Simulation summary

When L21 VCo2Al is calculated with r²SCAN, the electronic density of states near the Fermi level (within about 0.2 eV) is 0.307 states/eV per atom, the mean Fermi speed is 3.241 10⁵ m/s, the near-E_F spin polarization is 98.69 % and the largest on-site spin moment is 1.117 Bohr magnetons. Experimentally, it has an ordered moment of 0.92 μB (for Co).